Calculated properties

Crystal & Space group & System & measured & Theory & Remark & Result \\
\hline
HfO4Si & No. 69 & +2.4% biaxial strain in the (100) plane, other dimensions held & - & LDA & doubtful & electron band mass 1.22 mₑ \\
demicheleite-(Cl) (BiClS) & - & -0.5% biaxial strain in the (001) plane & unstrained BiClS (Pnma): volume 25.79 Å³/atom (diffraction) & LDA & - & atomic volume 24.3 Å³/atom \\